Calculated properties

We ran Stillinger-Weber (force field) on Zn3HgTe4 (P63mc) and found that its G_H is 19.16 GPa, its Young's modulus E in the Hill approximation is 51.10 GPa, its elastic stiffness coefficient c11 is 80.92 GPa, its elastic stiffness coefficient c12 is 40.50 GPa, its elastic stiffness coefficient c13 is 35.19 GPa and its elastic stiffness coefficient c33 is 77.08 GPa.

We ran rev-vdW-DF2 on hexagonal vanadium rhenium sulfide VReS₄ (P-6m2) (6 GPa) and found that its cell volume per atom is 15 Å³ per atom.

We ran PET-MAD-S 1.6 (machine-learned potential) on tetragonal Tl₃GeF₇ (P4/mbm) (+0.8% (001) biaxial strain) and found that its cell volume per atom is 17 Å³ per atom.

We ran PBEsol on tetragonal indium gallium phosphide InGa₂P₃ (I-4m2) (-1.2% [100] uniaxial strain) and found that its lowest Γ-point phonon frequency excluding acoustic modes (imaginary reported as negative) is 71.12 cm⁻¹.

We ran PBE on orthorhombic strontium hafnium oxide SrHfO₃ (Cmcm) (+1% [100] uniaxial strain) and found that its conduction-band effective mass is 0.58 m_0.

We ran PBE on monoclinic intermetallic Ni₃Fe (C2/m) (+1% (001) biaxial strain) and found that its longest Fe–X distance (X = first-shell neighbor) is 2.534 Å and its strain perpendicular to the (001) plane is -0.986 %.

When LiAu6Cd (P4/mmm) is calculated with PBEsol, the lattice parameter a is 4.056 Å, the c is 8.104 Å, the density is 16.21 g/cm^3 and the average nearest-neighbor distance ⟨d_NN⟩ is 2.828 Å.

When tetragonal rubidium sodium nickel fluoride RbNaNiF₄ (I4mm) is calculated with PBEsol, the cell volume per atom is 15 Å³ per atom.

We ran r2SCAN on tetragonal ordered Mg₀.₇₅Zn₀.₂₅S₀.₅Se₀.₅ (I4/mmm) and found that its conduction-band effective mass is 0.26 m_0.

When YInGa4Al2N8 (Pm) (+1.2% uniaxial strain along [100]) is calculated with GLLB-SC, the m_h* (harmonic average over directions) is 0.900 m_0.

We ran MACE-MPA-0+D3(BJ) (machine-learned potential) on rhombohedral BiSbSe₂Te (R3m) (remark: without LO-TO splitting) and found that its top zone-centre optical mode is 189 cm⁻¹. Measurements on it find a highest zone-centre phonon of 186.6 cm⁻¹ (5 K, polarised Raman scattering).

When Ca2LaTaO6 (Pmm2) (on the lattice of Pb2LaTaO6) is calculated with LAK, the calculated smallest valence-to-conduction band gap at the same k-point is 2.701 eV.